Calculated properties

Q: What does r2SCAN give for Ti (space group P6/mmm) (+1% uniaxial strain along [0001])?
A: The volume is 17 Å³ per atom.
Measurements on unstrained Ti (P63/mmc) find a volume of 17.64 Å³/atom (diffraction).

Q: What does r2SCAN give for Ti5Mo4 (space group P-3m1) (+1.2% (10-10) biaxial strain)?
A: The volume is 16 Å³ per atom.